Benchmark for HoNi2B2 (C2/c)

Volume
- calculated, r²SCAN: 11.84 Å³/atom
- lab: 12.08 Å³/atom (diffraction)